First-principles data

Formula & Space group & System & expt. & Functional & Remark & Result \\
\hline
Ga$_{2}$PdPtCa & P4/nmm & - & - & DFT-r2SCAN & - & volume 18.6 Å³ per atom \\
ordered Na$_{0.5}$Li$_{1.5}$CuAs & Pm & - & - & DFT-PBEsol & - & mean distance from Na to its 15 nearest neighbours 3.091 Å; mean distance from Li to its 15 nearest neighbours 3.075 Å \\
Ag$_{4}$Pd$_{3}$ (010) & Immm & 4.0 Å film & - & DFT-PBEsol & doubtful & work function 4.81 eV \\
Ba2RuAlO6 & R-3m & neutral Ru-on-Al antisite (site 2 of 2), 40-atom cell, from the pure elements & - & DFT-HSE06 & not the ground state; doubtful: it includes the strain energy of another functional's geometry & defect formation energy 5.24 eV \\
MnNi2Zn & Fm-3m & - & - & PBEsol+SOC & - & net moment 1.09 μB per atom \\
GaSBr & Pmn21 & sheet, 3 layers & - & SCAN & - & calculated band gap 2.65 eV \\
TiBaS$_{4}$ (001) & C2/c & 11.1 Å film & - & DFT-PBEsol & - & ionization potential 5.21 eV \\
Au2GeBi2 & P-1 & (110) surface, 7.7 Å film & - & DFT (LDA) & doubtful: it includes the strain energy of another functional's geometry & surface energy 0.50 J/m² \\
MgCd5SeTe5 & Pm & As substituting for Te (site 1 of 5), 1 in 10 & - & DFT-r2SCAN & - & lattice constant a 7.822 Å; lattice constant b 4.541 Å; lattice constant c 11.20 Å; mean distance from the doped site to its 4 nearest neighbours 2.606 Å; change in volume per atom -1.980 % \\
IrPtCuAl & F-43m & Fe substituting for Pt, 1 in 8 & - & PBEsol+DMFT & - & largest lasting moment of a d shell in the paramagnet 2.633 μB; largest instantaneous moment of a d shell 2.815 μB \\
Rb2PdH2 & I4/mmm & (110) surface, 9.0 Å film & - & optPBE-vdW & doubtful: it includes the strain energy of another functional's geometry & surface energy 0.27 J/m² \\
Y$_{2}$MgSe$_{3}$ (001) & I4/mmm & 8.6 Å film & - & DFT-r2SCAN & - & mean distance to the nearest neighbour 2.795 Å; distance between the film's outermost nuclei 6.016 Å; shortest distance between two atoms 2.759 Å \\
t-ZrO$_{2}$ & - & - & volume = 11.16 Å³/atom (diffraction) & mBEEF & - & volume 11.4 Å³ per atom \\
Zr$_{6}$CN$_{4}$O & C2 & - & - & DFT-HSE06 & - & energy of formation -1.87 eV per atom \\
Cu$_{3}$HgAg$_{3}$Pt & Pmmm & - & - & DFT-PBEsol & - & density of states within about 0.4 eV of the Fermi level 0.271 states/eV per atom; shear modulus (Hill average) 44.84 GPa; Young's modulus (Hill average) 121.9 GPa; highest zone-centre vibration of the computed cell 197.4 cm⁻¹; Poisson's ratio (Hill average) 0.359; longitudinal speed of sound in a polycrystal 4.017 km/s \\
Pt$_{3}$V (001) & P2$_{1}$/m & 8.9 Å film & - & MACE-MPA-0 (machine-learned potential) & - & surface energy 1.81 J/m² \\
Ni$_{7}$Cr & P4/mmm & neutral Cr monovacancy, 32-atom cell & - & DFT-PBEsol & doubtful & mean outward shift of the defect site's first shell of neighbours -0.014 Å; largest shift of a host atom 0.019 Å \\
Mn$_{5}$Si$_{3}$ & P6$_{3}$/mcm & Mn-site Co (15-fold site), 1 in 20 & - & HSEsol & doubtful: the cells may be in different spin or electronic states, so their differences needn't come from the stated change & net spin moment of the cell 61.19 μB \\
Al$_{3}$ZnCo$_{2}$ (110) & P4/mmm & 4.0 Å film & - & DFT-PBEsol & - & surface energy 1.81 J/m² \\
In2Al2PSb3 & P1 & Ge substituting for Sb (site 2 of 3), 1 in 12 & - & DFT (LDA) & - & calculated gap between filled and empty levels 0.000 eV \\
UCaBa$_{2}$O$_{6}$ (010) & P2$_{1}$/c & 9.1 Å film & - & DFT (LDA) & - & ionization potential 5.00 eV \\
ordered In$_{0.25}$Al$_{0.75}$P & R3m & In-site Ti, 1 in 4 & - & TPSS & - & calculated widest gap near the Fermi level 1.123 eV; calculated gap between filled and empty levels 0.000 eV \\
InLaCa$_{2}$S$_{4}$ & P2/m & - & - & r²SCAN0 & - & calculated band gap 1.21 eV \\
WTa$_{2}$Zr$_{2}$C$_{5}$ & C2/m & C-site Si (next to 3 Ta and 3 Zr), 1 in 15 & - & DFT-r2SCAN & - & density of states within about 0.4 eV of the Fermi level 0.260 states/eV per atom \\